| Compound | Symmetry | System | measured | Method | Ionisation energy [eV] |
|---|---|---|---|---|---|
| InP (indium phosphide) | - | (110) surface, 6.2 Å slab | ionisation energy 5.85 eV ((110) face, photoemission) | HSEsol | 5.64 |
| α-GeSe | Pnma | sheet, 3 layers | GeSe (orthorhombic (GeS-type, Pnma)): ionisation energy 5.47 eV (photoemission) | rev-vdW-DF2 | 4.71 |
| scheelite lanthanum niobate (001) surface | - | 5.9 Å slab | - | PBEsol | 6.62 |
| Al2Si2O7 | C2/c | (001) surface, 13.2 Å film | - | r²SCAN | 6.91 |